Simulation summary

Zr2S3 in C2/m; DFT-PBEsol; V/N: 19.7 Å3/atom
Fe$_{2}$YLaCSi$_{2}$ in Cm; RPA@r2SCAN; E$_{f}$: -0.59 eV atom⁻¹
C26H18N4Ni in Cmc21, at 4.5 GPa; hybrid DFT (HSE06); electron effective mass: 1.52 mₑ
ordered Cd$_{0.5}$Hg$_{0.25}$Zn$_{0.25}$Te in Cm; DFT (r2SCAN); reciprocal of the direction-averaged inverse hole effective mass: 0.162 mₑ
Al$_{5}$Cu$_{2}$AgNi$_{2}$ in C2/m, +1.2% equibiaxial strain in (010); EAM (force field) (remark: doubtful: it relaxed to a cell whose proportions differ from the given one's by over 8%); V/N: 16.0 Å3/atom
MgCdZn2Se4 in I-4m2; PBEsol+U; computed bandgap energy: 0.00 eV
ordered Hf$_{0.5}$Zr$_{1.5}$PbAs in P3m1; hybrid DFT (HSE06); N(E) within ~0.4 eV of E$_{F}$: 0.595 states/eV per atom
CdHgSSe in Ima2; PET-OMAD-S (machine-learned potential); V/N: 26.7 Å3/atom
MoAs$_{2}$ in Cmc2$_{1}$; DFT-PBEsol; V/N: 16.7 Å3/atom [experimental value: MoAs2 (C2): volume = 16.77 Å³/atom (diffraction)]
Hg2AlBi5 in Cm; DFT-PBEsol; ρ: 11.01 g/cm³; mean NN distance: 2.955 angstrom; cell parameter along the b axis: 9.252 angstrom; mean Al-site bond distance (CN = 8): 3.156 angstrom
Gd2S3-type Y$_{2}$O$_{3}$, -0.8% equibiaxial strain in (001); hybrid DFT (HSE06); computed direct gap E$_{g}$,dir: 4.293 eV [experimental value: unstrained Y2O3 (Ia-3): band gap = 5.5 eV]
Zn$_{5}$Mg$_{2}$S$_{7}$ in R3m; hybrid DFT (HSE06); E$_{f}$: -1.14 eV atom⁻¹
BaNaAs in P$\bar{6}$2m; DFT (LDA) (remark: doubtful: it includes the strain energy of another functional's geometry); E$_{f}$: -0.91 eV atom⁻¹
ScGe$_{2}$ in Cmcm; hybrid DFT (HSE06); N(E) within ~0.2 eV of E$_{F}$: 0.307 states/eV per atom
α-Ga$_{2}$O$_{3}$; SCAN (remark: doubtful: it includes the strain energy of another functional's geometry); E$_{f}$: -2.09 eV atom⁻¹ [experimental value: Ga2O3 (C2/m): formation enthalpy = -1089 kJ/mol (298.15 K)]
RbCuC2 in P4/mmm; DFT (LDA); VRH shear modulus G: 17.24 GPa; modulus of elasticity (Hill average): 45.02 GPa; C$_{11}$: 32.58 GPa; C$_{12}$: 20.09 GPa; C$_{13}$: 0.93 GPa
C$_{6}$F$_{15}$P in R$\bar{3}$, at a pressure of 4.5 GPa; rVV10; V/N: 10.5 Å3/atom [experimental value: C6F15P (R-3) at ambient pressure: volume = 12.85 Å³/atom (100 K, diffraction)]
Pb$_{2}$AgCu$_{3}$Te$_{6}$ in P1, ε_[001] = +1.5%, uniaxial; DFT (r2SCAN); V/N: 31.1 Å3/atom
Ga3AlN2P2 in Pm; r2SCAN+D3(BJ); computed bandgap energy: 0.53 eV
Sn$_{6}$Ge$_{5}$Si in P3m1; SevenNet-l3i5 (machine-learned potential); V/N: 29.4 Å3/atom
MnAl12 in Im-3; r2SCAN-L; N(E) within ~0.4 eV of E$_{F}$: 0.291 states/eV per atom
ordered GaTeCl$_{0.5}$Br$_{0.5}$ in P$\bar{1}$, ordered, space group P$\bar{1}$, 100% unlike pairs; r2SCAN+D4; V/N: 32.2 Å3/atom
K$_{2}$CAs$_{2}$ in C2/m; DFT-PBEsol; V/N: 30.1 Å3/atom
CdPb$_{2}$H$_{6}$ in I4/mmm; SCAN+rVV10; E$_{f}$: 0.45 eV atom⁻¹
Ir7In in Fm-3m, on the lattice of Pt7In; PBEsol+SOC (remark: doubtful); N(E) within ~0.2 eV of E$_{F}$: 1.018 states/eV per atom
Hf2VIn in P4/mmm, +1% biaxial strain in the (001) plane; DFT-PBEsol; N(E) within ~0.2 eV of E$_{F}$: 1.101 states/eV per atom; mean magnitude of the group velocity on the Fermi surface: 2.688 10⁵ m/s; strain energy: 1.236 meV per atom; direction-averaged in-plane stress σ$_{ip}$ (positive for tension): 1.131 GPa
Ga$_{3}$Lu in I4/mmm; PET-OMat-S (machine-learned potential); V/N: 19.2 Å3/atom [experimental value: Ga3Lu (Pm-3m): volume = 18.11 Å³/atom (diffraction)]
CuLaGe in P$\bar{6}$m2, -0.75% equibiaxial strain in (0001); DFT-PBEsol; lowest zone-centre optic mode frequency (negative when imaginary): 101.6 1/cm
VPbO$_{2}$H in P4/mmm; hybrid DFT (HSE06); largest local spin magnetic moment μ$_{spin}$: 1.790 Bohr magnetons
ordered Hg$_{0.5}$Zn$_{0.5}$S$_{0.5}$Se$_{0.5}$ in P6$_{3}$mc; DFT-PBEsol; C$_{33}$: 108.8 GPa; C$_{44}$: 18.58 GPa; Hill-averaged Poisson ratio: 0.349; longitudinal wave speed c$_{L}$ in a polycrystal: 3.706 km/s; transverse wave speed c$_{T}$ in a polycrystalline solid: 1.786 km/s; Debye temperature from elastic constants: 207.6 K
PdCoTi$_{6}$ in I4/mmm; DFT-PBEsol; E$_{f}$: -0.24 eV atom⁻¹
ordered SnSe$_{0.5}$Te$_{0.5}$, 2D form, isotropic in-plane strain of +1.2%; hybrid DFT (HSE06); computed direct gap E$_{g}$,dir: 1.015 eV; strain energy: 2.038 meV per atom; average in-plane stress σ$_{2D}$ (+ tensile, − compressive): 1.071 N/m